monoclinic Rb2Zn3(SeO3)4 (space group P2_1/c) by vdW-DF2 => formation energy -1.34 eV per atom
Ca3Cr2Si3O12 (space group Ia-3d) by r2SCAN0 => orientation-averaged shear modulus G 103 GPa, Young's modulus (isotropic average) 257 GPa, isotropic Poisson's ratio 0.250, c11 331 GPa, c12 90.8 GPa, c13 90.8 GPa; vs experimental value: shear modulus = 92 GPa (uvarovite garnet), C11 = 304 GPa (uvarovite, garnet, single crystal, 298 K), C12 = 91 GPa (uvarovite, garnet, single crystal, 298 K)
alpha-Fe2O3 (space group R-3c) by revPBE+D3 => orientation-averaged shear modulus G 70.9 GPa, Young's modulus (isotropic average) 187 GPa, isotropic Poisson's ratio 0.319, c11 285 GPa, c12 135 GPa, c13 113 GPa; vs experimental value: shear modulus = 91 GPa (hematite, 298 K), Young's modulus = 228 GPa (298 K), Poisson's ratio = 0.308 (hematite, polycrystal, 298 K, ultrasonic interferometry), C11 = 355.9 GPa (single crystal, 298 K, ultrasonic)
monoclinic Pb3BiV3O12 (space group Cc) by vdW-DF3-opt2 => mean atomic volume 16.5 Å³/atom